DFT results

According to MACE-MPA-0 (machine-learned potential), hexagonal diamond Si in P63/mmc (-1.5% biaxial strain in the (0001) plane) (remark: without LO-TO splitting) has a highest phonon wavenumber at q = 0 (without LO–TO splitting) of 438 cm-1. In the lab, unstrained Si (4-layer polytype, P63/mmc) shows a highest zone-centre phonon of 516 cm⁻¹ (powder, Raman at room temperature).
According to PBEsol, Pb4C3Ge in P-4m2 has a bulk elastic modulus of 70 GPa.